Computed values

When La3SnO (Pm-3m) is calculated with SevenNet-0 (machine-learned potential), the volume is 26.1 Å³ per atom. We ran PET-OMat-S (machine-learned potential) on ScGaAlN3 (P3m1) ([1-100] axis strained uniaxially by -0.5%) and found that its volume is 9.9 Å³ per atom. We ran GGA-PBEsol on Sr2Bi3 (Immm) and found that its volume is 34.4 Å³ per atom. As measured, Sr2Bi3 (Pnna) has a volume of 35.03 Å³/atom (diffraction). We ran MACE-MPA-0 (machine-learned potential) on MnPd2Pt (P4/mmm) and found that its volume is 15.3 Å³ per atom.